We ran SevenNet-l3i5 (machine-learned potential) on B2 MgAg and found that its G_VRH is 13.23 GPa, its aggregate Young's modulus Y (VRH) is 37.07 GPa, its elastic tensor component C11 is 69.66 GPa, its elastic tensor component C12 is 59.03 GPa, its elastic tensor component C44 is 23.94 GPa and its isotropic Poisson ratio (VRH) is 0.401. In the lab, it shows a C11 of 84 GPa (B2, single crystal, 298 K), a C12 of 56 GPa (B2, single crystal, 298 K) and a C44 of 48 GPa (B2, single crystal, 298 K). When La1 Mg2 Ni9 (space group R-3m, No. 166) ((0001)-plane biaxial strain: +1%, cell clamped out of plane) is calculated with PET-OMat-S (machine-learned potential), the strain-induced change in total energy is 2.407 meV per atom and the mean in-plane stress σ∥ (positive = tensile) is 2.761 GPa. When BaCaTi2O6 (space group P4/mmm) is calculated with PW91, the volume is 12.4 Å^3/atom. We ran DFT-PBEsol on Ge1 N4 Si2 (space group Pm, No. 6) (uniaxially strained by -3% along [100]) and found that its a is 7.525 Å, its unit-cell edge length b is 2.977 Å, its unit-cell parameter c is 7.795 Å, its volumetric mass density is 4.010 g/cm^3, its average distance from each atom to its closest neighbor is 1.748 Å and its shortest Ge–neighbor distance in the first coordination shell is 1.791 Å. When rock-salt ScS (space group Fm-3m) (+0.75% biaxial strain in the (110) plane) is calculated with DFT-r2SCAN, the volume is 17.8 Å^3/atom. When unstrained ScS (Fm-3m) is measured, the volume is 17.23 Å³/atom (diffraction). We ran DFT-PBEsol on Cu1 In1 O8 W2 (space group C2/c, No. 15) (biaxial ε∥ = +1.2%, (100) plane) and found that its largest In–ligand distance in the first coordination shell is 2.240 Å and its εzz (z normal to the (100) plane) is -1.234 %. When Nb₂CS MAX phase is calculated with PET-OMAD-S (machine-learned potential), the volume is 13.4 Å^3/atom. We ran DFT-PBE on Ge7 Si9 (space group P3m1, No. 156) and found that its volume is 21.8 Å^3/atom.